First-principles data

[SevenNet-0 (machine-learned potential)] N5 Ti1 Zr4 (Immm): bulk modulus = 266 GPa
[revPBE+D3(BJ)] anti-CdCl2-type Cs2O, (0001)-plane biaxial strain: -0.75%: lowest optical phonon at the zone centre (negative if imaginary) = 51.58 cm⁻¹
[HSE] Hf1 O6 Sr2 Zr1 (P4/mmm), at p = 10 GPa: theoretical smallest direct gap = 5.294 eV
[PET-MAD-S 1.6 (machine-learned potential)] Mo1 O9 Se2 (Cmmm), at p = 3 GPa: volume = 12.6 Å³ per atom
[LDA] As2 B1 In1 (P-4m2), (001)-plane biaxial strain: +4.5%: lowest optical phonon at the zone centre (negative if imaginary) = 82.35 cm⁻¹
[GGA-PBE] Mg3 O4 Zn1 (Pm-3m) (remark: doubtful: it includes the strain energy of another functional's geometry): energy of formation = -2.33 eV per atom
[GGA-PBE] Cu4 Ni2 Pt1 (R3m), uniaxial [0001] strain of +2%, laterally clamped: density of states within about 0.2 eV of the Fermi level = 0.677 states/eV per atom, energy relative to the unstrained cell = 3.984 meV/atom, uniaxial stress, positive in tension = 5.288 GPa
[GGA-PBEsol] O8 Si1 Sn1 Zn4 (I-4), (110)-plane biaxial strain: -1.5%: volume = 12.1 Å³ per atom
[SevenNet-0 (machine-learned potential)] Al3 As2 In3 Sb4 (Cm), uniaxial strain ∥ [001]: +1.5%: volume = 30.7 Å³ per atom
[GFN1-xTB (tight binding)] Bi2 Te3 (R-3m), (0001)-plane biaxial strain: +0.8% (remark: without LO-TO splitting): top optical phonon = 173 cm⁻¹ [observed: unstrained Bi2 Te3 (R-3m): highest zone-centre phonon = 134 cm⁻¹ (single crystal, 298 K, A1g Raman mode, bulk, Raman spectroscopy)]
[r²SCAN] Au1 Pd1 Sn8 (C222), uniaxial strain ∥ [010]: +3%: density of states within about 0.2 eV of the Fermi level = 0.344 states/eV per atom
[GLLB-SC] Mg5HgSTe5 (Cm): mean electron mass = 0.22 electron masses
[GGA-PBE] TaNb3O8 (C2/m), +2% uniaxial strain along [100]: volume = 12.0 Å³ per atom
[PBE+D3] O1 Zn1, 2D slab, both in-plane lattice constants changed by +1.5%: theoretical smallest direct gap = 3.315 eV
[GGA-PBE] In2 Ir1 (Fddd), (010)-plane biaxial strain: +1.6%: volume = 20.9 Å³ per atom
[PBE+D3(BJ)] S3 Sb2 (Pnma), uniaxial strain ∥ [010]: -0.75%: longest distance from S to its first shell of neighbours = 2.667 Å, mean transverse strain = 0.257 %
[GGA-PBEsol] WC (P63mc): volume = 12.4 Å³ per atom [observed: WC (P-6m2): volume = 10.38 Å³/atom (diffraction)]
[r²SCAN] As3 Cs1 Hg1 O6 (R3), (0001)-plane biaxial strain: +2%, cell clamped out of plane: mean distance to the nearest neighbour = 1.907 Å, shortest distance from O to its first shell of neighbours = 1.685 Å, longest distance from O to its first shell of neighbours = 1.826 Å
[MACE-MPA-0 (machine-learned potential)] Hf1 O6 Pb2 Ti1 (Imm2): lowest optical phonon at the zone centre (negative if imaginary) = 38.54 cm⁻¹
[HSE06@PBE] Mo1 Se3 Te1 W1 (P3m1), at p = 4.5 GPa: theoretical band gap = 0.82 eV
[PET-MAD-S 1.6+D3(BJ) (machine-learned potential)] Cd4 Hg1 S5 (Imm2), (001)-plane biaxial strain: +2% (remark: without LO-TO splitting): top optical phonon = 291 cm⁻¹
[LAK] As1 Ga1 (P63/mmc): energy of formation = 0.11 eV per atom [observed: As1 Ga1 (F-43m): formation enthalpy = -17 kcal/mol (298 K)]
[GGA-PBEsol] Ni2NBr (P-6m2): density = 7.246 g/cm³, mean distance to the nearest neighbour = 2.203 Å, lattice constant a = 3.017 Å, lattice constant c = 6.141 Å, mean distance from the N site to its 6 nearest neighbours = 2.060 Å
[PBE0] HfGe3O8 (P-42m), on the lattice of HfSn3O8: theoretical band gap = 2.09 eV
[GGA-PBEsol] Al1 Ga1 In2 O6 (Cm): shortest distance from O to its first shell of neighbours = 1.766 Å, longest distance from O to its first shell of neighbours = 1.870 Å
[rigid-ion Morse (force field)] hexagonal GeO2: volume = 16.6 Å³ per atom [observed: volume = 13.54 Å³/atom (298 K, diffraction)]
[GGA-PBE] V2N (P-3m1): density = 6.038 g/cm³, mean distance to the nearest neighbour = 1.999 Å, lattice constant a = 2.883 Å, lattice constant c = 4.427 Å, mean distance from the V site to its 3 nearest neighbours = 1.999 Å [observed: V2N (P-31m): density = 5.99 g/cm³ (specific gravity)]
[GFN1-xTB (tight binding)] Mo3 S6 Se2 Ta1 (Pm), (001)-plane biaxial strain: -1%: density of states within about 0.4 eV of the Fermi level = 0.272 states/eV per atom, energy relative to the unstrained cell = 2.073 meV/atom, mean in-plane stress, positive in tension = -1.848 GPa
[GGA-PBEsol] wurtzite CuCl (P63mc): volume = 18.7 Å³ per atom [observed: volume = 21.25 Å³/atom (diffraction)]
[r2SCAN+rVV10] Mo3 S6 Se2 W1 (Cm): theoretical band gap = 0.90 eV
[PET-OMAD-S (machine-learned potential)] Ba2 Cu2 P1 Sb1 (P-6m2), (0001)-plane biaxial strain: +1%: energy relative to the unstrained cell = 1.520 meV/atom, mean in-plane stress, positive in tension = 0.940 GPa
[MACE-MPA-0+D3(BJ) (machine-learned potential)] Al2 Lu1 O6 Y1 (P-3m1): elastic constant C44 = 142.9 GPa